PBEsol+DMFT predicts that NiCo₃Rh₂ (C2/m) ([001] axis strained uniaxially by -1%) has a calculated E_gap of 0.0 eV.

DFT (PBEsol) predicts that Al₂AgLiSe₄ (I4̄) has a calculated E_gap of 2.0 eV.

DFT-LDA predicts that ZrCuGaAl (Pmmm) has a calculated E_gap of 0.0 eV.

SCAN gives SnPt₄Ti₄Si₃ (I4̄2m) a calculated E_gap of 1.1 eV.

QSGW predicts that h-boron nitride (+2.4% shear, axes [112̄0] and [0001]) (remark: doubtful: the step to a band edge, which was taken from another method's bands, may not hold here) has a calculated E_gap of 6.8 eV. Measurements on unstrained BN (hexagonal layered, P63/mmc) find a band gap of 6.08 eV (two-photon excitation spectroscopy).

HSE06 hybrid DFT predicts that zinc-blende beryllium selenide (F4̄3m) (20 GPa) has a calculated E_gap of 3.1 eV. Experimentally, BeSe (F-43m) at ambient pressure has a band gap of 4.2 eV.

HSE06 hybrid DFT gives AgCNTe (Cm) a calculated E_gap of 2.7 eV.

vdW-DF3-opt2 predicts that PtLaAsF (P4/nmm) has a calculated E_gap of 0.0 eV.

HSE06 hybrid DFT predicts that Ga₂Se₂Te (Immm) (in the unit cell of Sc₂Se₂Te) has a calculated E_gap of 0.0 eV.

HSE06 hybrid DFT predicts that Mg5S3SeTe (Imm2) (+2.25% shear strain between [100] and [010]) has a calculated E_gap of 2.5 eV.

r2SCAN meta-GGA gives TaPtZn2 (P4mm) a calculated E_gap of 0.0 eV.

DSH predicts that SrHOBr (P3m1) has a calculated E_gap of 7.2 eV.

DFT-LDA gives BaGeN₂ (P4/nmm) a calculated E_gap of 0.0 eV.

WC predicts that SnPtRhMn (F4̄3m) has a calculated E_gap of 0.0 eV.

HSE06 hybrid DFT predicts that CdLi₂GeSe₂Te₂ (C2) has a calculated E_gap of 2.0 eV.

DFT (PBEsol) predicts that tetraindium triselenide (R3̄m) (in the unit cell of In₄Te₃) has a calculated E_gap of 0.0 eV. Measurements on unstrained In4Se3 (Pnnm) find a band gap of 0.65 eV (approximate).